formula	symmetry	functional	remark	result	experiment
γ-nickel	-	GGA-PBE	-	elastic modulus C12 156.2 GPa; elastic modulus C44 127.5 GPa; max. atomic spin moment ms 0.650 Bohr magnetons; Poisson's ratio νH in the Hill approximation 0.294; longitudinal wave speed cL in a polycrystal 5.975 km/s; shear sound speed (polycrystalline) 3.228 km/s	C12 150 GPa (fcc, single crystal), C44 131.7 GPa (0 K), ordered moment 0.6 μB (fcc, for Ni, 0 K, neutron diffraction), Poisson's ratio 0.31 (fcc, 298 K), longitudinal speed of sound 5600 m/s (298 K), transverse speed of sound 3 km/s (isotropic)
fcc cobalt	-	GGA-PBE	-	elastic modulus C12 171.6 GPa; elastic modulus C44 143.5 GPa; max. atomic spin moment ms 1.625 Bohr magnetons; Poisson's ratio νH in the Hill approximation 0.295; longitudinal wave speed cL in a polycrystal 6.168 km/s; shear sound speed (polycrystalline) 3.326 km/s	C12 160 GPa (298 K), C44 92 GPa (298 K), Poisson's ratio 0.337 (β (fcc), 298 K); Co (P63/mmc): transverse speed of sound 3.049 km/s (298 K); Co (cubic close-packed (fcc), nanocrystalline, Fm-3m): ordered moment 1.8 μB (film, 21.6 nm, for Co, 300 K, SQUID magnetometry); Co (hcp, P63/mmc): longitudinal speed of sound 5730 m/s (293 K)
bcc Fe	Im-3m	GGA-PBEsol	doubtful	elastic modulus C12 166.3 GPa; Poisson's ratio νH in the Hill approximation 0.296; longitudinal wave speed cL in a polycrystal 6.409 km/s	C12 140 GPa (α, 298 K), Poisson's ratio 0.28 (α, 293 K), longitudinal speed of sound 5.84 km/s
Heusler MnCo₂Ge	-	r²SCAN	-	elastic modulus C12 164.3 GPa; elastic modulus C44 140.1 GPa; max. atomic spin moment ms 3.252 Bohr magnetons; Poisson's ratio νH in the Hill approximation 0.284; longitudinal wave speed cL in a polycrystal 6.321 km/s; shear sound speed (polycrystalline) 3.471 km/s	ordered moment 3.25 μB (for Mn, XMCD)